| Compound | Symmetry | System | Method | Result | experimental value |
|---|---|---|---|---|---|
| Ba2ZrTiO6 | Pmm2, #25 | at 6 gigapascals | DFT (PBEsol) | volume 13 A^3/atom | - |
| W3ZrSe4Te4 | P3m1, #156 | - | rSCAN | average DOS within approximately ±0.4 eV of the Fermi level 0.256 states/eV per atom | - |
| Sn4SeS3 | Pm, #6 | - | DFT (PBEsol) | theoretical direct band gap 0.785 eV | SnS0.75Se0.25 (alloy, orthorhombic, Pnma): smallest direct gap 1.2 eV (film, UV-Vis transmission) |
| NbWMoS6 | Cm, #8 | - | PBE+D3(BJ) | average DOS within approximately ±0.2 eV of the Fermi level 0.337 states/eV per atom | - |
| Ca4CSI2 | C2/m | - | HSE06@PBE | theoretical direct band gap 1.789 eV | - |
| Al2AsSb | R3m, #160 | - | PW91 | reciprocal of the direction-averaged inverse hole effective mass 0.203 mₑ | - |
| α-GaPO4 | - | - | DFT (PBE) | volume 14 A^3/atom | volume 12.60 Å³/atom (173 K, diffraction) |
| HfZrCl8 | P2, #3 | - | PBE0 | theoretical E_g 5.7 eV | - |